According to DFT-LDA, a Si atom occupying a Ge lattice site in Co7Sc4Ge6 [Im-3m, no. 229] (x_Si = 8.33%) has an electronic density of states near the Fermi level (within about 0.4 eV) of 0.587 states/eV per atom.
At the DFT (PBEsol) level, a neutral As-on-Pt antisite defect in LaIrSi-type PtBaAs (calculated in a cell of 24 atoms) shows an electronic density of states near the Fermi level (within about 0.4 eV) of 0.465 states/eV per atom.
At the DFT (PBE) level, the (1 0 0) surface plane of ordered PtGe0.5Si0.5 [Pmn21, no. 31] (7.2 Å thin film) shows an electronic density of states near the Fermi level (within about 0.2 eV) of 0.408 states/eV per atom.
At the DFT (PBE) level, ReK2I3Cl3 [Fmm2, no. 42] shows a cell volume per atom of 35.8 Å3/atom.
At the RPBE level, the (0 0 1) surface plane of simple cubic germanium (8.1 Å thin film) (remark: doubtful: it includes the strain energy of another functional's geometry) shows a specific surface energy of 0.35 J/m2. Measurements on Ge (Fd-3m) find a surface energy of 1.06 J/m² ({111} implied).
According to DFT (PBE), a neutral S-on-Se antisite in Pb2SSe [R-3m] (28-atom cell, from the pure elements) (remark: doubtful) has an energy of formation of 0.07 eV.
According to DFT (PBEsol), N substituting for O (site 5 of 6) in MgZnO2 [P3m1] (1 in 18) has a calculated largest gap near EF of 1.381 eV and a calculated ε(lowest unoccupied) − ε(highest occupied) of 0.000 eV. As measured, Mg0.5Zn0.5O (alloy) has a band gap of 4.5 eV (film).
According to DFT-LDA, the (11-20) surface plane of ordered Sc0.5Al0.5N [R-3m, no. 166] (4.5 Å thin film) has an ionization energy of 3.88 eV.
At the r2SCAN meta-GGA level, the (11-20) surface plane of FeSe (ferrous selenide) [P63/mmc, no. 194] (7.4 Å thin film) (remark: doubtful: it includes the strain energy of another functional's geometry) shows a specific surface energy of 0.30 J/m2.
At the DFT (PBEsol) level, a neutral Mg-on-Cr antisite defect in MgCrO4 (magnesium chromate(VI)) [Cmcm, no. 63] (calculated in a cell of 36 atoms) shows a total spin moment ms of the cell of 2 Bohr magnetons and a maximum site-projected spin moment of 0.313 Bohr magnetons.
At the DFT (PBEsol) level, La2Pt3AuSi4 [Amm2] shows a unit cell dimension a of 6.115 Å, a lattice parameter b of 6.147 Å, a lattice parameter c of 9.896 Å, a density of 10.47 g/cm^3, an average nearest-neighbor distance of 2.591 Å and an average nearest-neighbor distance around Si (CN = 4) of 2.435 Å.
According to DFT-LDA, a Se atom occupying a S lattice site (next to 3 Ti) in MoTiS4 [P-6m2, no. 187] (1/16 substitution) (remark: doubtful: it includes the strain energy of another functional's geometry) has a ΔE_sub of 0.59 eV.
At the DFT (PBE) level, the (1 0 0) surface plane of Al4CuRh [I422, no. 97] (8.9 Å thin film) shows a work function Φ of 4.26 eV.
According to r2SCAN meta-GGA, the (10-10) surface plane of FeRbCl3 [P63/mmc, no. 194] (12.2 Å thin film) has an average nearest-neighbor distance of 2.644 Å, a z_max − z_min of the slab's atomic positions of 9.964 Å and a shortest interatomic distance d_min of 2.425 Å.
At the GFN1-xTB (tight binding) level, a Zr atom occupying a Ti lattice site (site 2 of 2) in Ti3LiS6 [P-3m1, no. 164] (1/9 substitution) (remark: doubtful: it relaxed to a cell whose proportions differ from the given one's by over 8%) shows an electronic density of states near the Fermi level (within about 0.4 eV) of 0.786 states/eV per atom.
According to PBE+D3, the (1 0 0) surface plane of CuBiSeO [P4/nmm, no. 129] (4.0 Å thin film) has an electron affinity χ of 3.58 eV.
At the DFT (PBEsol) level, Cl substituting for S in a sheet of MoS2 (1 in 24) shows a ΔE_sub of 1.29 eV.
According to MACE-MPA-0 (machine-learned potential), InSn [P4/mmm] (remark: doubtful: the cell and its end members may not have kept one structure) has a ΔH_mix from the I4/mmm end members In and Sn of -4.046 meV per atom.
According to rev-vdW-DF2, the (1 1 0) surface plane of B11 AgZr [P4/nmm, no. 129] (4.9 Å thin film) (remark: doubtful: it includes the strain energy of another functional's geometry) has a specific surface energy of 1.61 J/m2.
At the MACE-MPA-0 (machine-learned potential) level, SiC3 [P-4m2, no. 115] (remark: doubtful: the cell and its end members may not have kept one structure) shows a ΔH_mix from the Fd-3m end members Si and C of 428.4 meV per atom.
According to MACE-MPA-0 (machine-learned potential), trigonal tellurium [P3121, no. 152] (remark: doubtful: it relaxed to a cell whose proportions differ from the given one's by over 8%) has a cell volume per atom of 32.6 Å3/atom. As measured, Te (P3121) has a volume of 33.94 Å³/atom (diffraction).
According to GLLB-SC, HfSn2S5Se [Cm] (remark: doubtful) has a direction-averaged hole mass mh (harmonic mean) of 0.588 m0.
At the DFT-LDA level, a (11-20)-oriented film of AgAu (film thickness ~9 Å, {110}-oriented with respect to the parent cubic axes, Mg in place of the outermost Ag) shows an electronic density of states near the Fermi level (within about 0.2 eV) of 0.307 states/eV per atom.
According to SevenNet-0+D3(BJ) (machine-learned potential), SnHfCl8 [P2, no. 3] has a cell volume per atom of 26.5 Å3/atom.